First-principles data

[r2SCAN] Ni4Pd3 in R-3m, rhombohedral, FM (remark: doubtful: it includes the strain energy of another functional's geometry): ΔEf = 0.07 eV per atom
[EAM (force field)] AgW2 in Fmmm, orthorhombic: compression modulus = 203 GPa
[r2SCAN] Sb2WO6 in Aea2, orthorhombic (remark: doubtful): effective mass of electrons = 1.45 m_0
[PBE] PbO, 2D form, +3% in-plane uniaxial strain perpendicular to the shortest lattice vector: average nearest-neighbor distance = 2.335 Å, thickness t measured between outermost atomic centres = 2.392 Å, shortest Pb–neighbor distance in the first coordination shell = 2.335 Å, maximum first-shell Pb–neighbour separation r_max = 2.371 Å, in-plane lateral strain = -2.961 %
[PBEsol] MnZnS2 in Cm (remark: doubtful): effective mass of electrons = 1.21 m_0
[PBE] Hg2ZnTe3 in Imm2, -1.5% uniaxial strain along [100]: E(ε) − E(0) = 1.043 meV per atom, longitudinal stress in uniaxial tension (+) or compression (−) = -0.635 GPa
[PBEsol] monoclinic CaC2-III: energy per atom referenced to the R-3m structure = -50.19 meV per atom
[LDA] layered MnLi2O3, -1.6% uniaxial deformation along [010] (remark: doubtful): hole effective mass mh* harmonically averaged over directions = 3.349 m_0
[PBEsol] PbZrO2Se in P4/mmm, at 10 GPa (remark: doubtful: the cell may not be fully relaxed): theoretical band gap = 0.81 eV
[PET-MAD-S 1.6 (machine-learned potential)] HgZnPt2F12 in P-1: ΔEf = -1.78 eV per atom
[PW91] Cd3S2Se in P3m1, trigonal: theoretical band gap = 0.64 eV
[PBEsol] PtSnSe4, 2D form: unit-cell parameter a = 3.757 Å, length of lattice vector b = 6.492 Å, average nearest-neighbor distance = 2.539 Å, thickness t measured between outermost atomic centres = 3.001 Å, shortest Pt–neighbor distance in the first coordination shell = 2.509 Å, maximum first-shell Pt–neighbour separation r_max = 2.510 Å
[RPBE] wurtzite LiCl: cell volume per atom = 22.7 Å3/atom; vs lab value: LiCl (Fm-3m): volume = 17.00 Å³/atom (diffraction)
[WC] Ba3ZrTi2O9 in P4/mmm, -2.4% biaxial strain in the (001) plane: effective mass of electrons = 0.58 m_0
[PBE] ordered Hf0.5Zr0.5O2 in P-4m2, tetragonal, +1% uniaxial deformation along [001]: unit-cell parameter a = 3.602 Å, lattice parameter c = 5.307 Å, mass density = 8.047 g/cc, average nearest-neighbor distance = 2.068 Å, shortest Hf–neighbor distance in the first coordination shell = 2.062 Å, maximum first-shell Hf–neighbour separation r_max = 2.062 Å
[PBEsol] GeC7 in P-43m, cubic, biaxially strained by +1% in the (001) plane: cell volume per atom = 7.2 Å3/atom